## monoclinic Cs3RbLi2P2 (Pm), under uniaxial strain of +3% in the [100] direction, other dimensions fixed
DFT (r2SCAN) results
remark: without LO-TO splitting
highest optical phonon frequency at Γ: 495 cm-1

## L21 MnCo2Ge, under uniaxial strain of +1.6% in the [111] direction
rev-vdW-DF2+SOC results
near-Fermi-level density of states (DOS, window half-width ≈ 0.2 eV): 0.314 states/eV per atom
largest local magnetic moment (spin contribution): 3.010 μB
magnitude of the largest atomic orbital magnetic moment: 0.029 μB
experimental value: unstrained MnCo2Ge (Fm-3m): ordered moment = 3.25 μB (for Mn, XMCD)

## tetragonal Al4NAs2P (I-4)
vdW-DF3-opt2 results
ΔH_f: -0.68 eV atom⁻¹

## cubic ZrAuIn (F-43m)
DFT (r2SCAN) results
ΔH_f: -0.62 eV atom⁻¹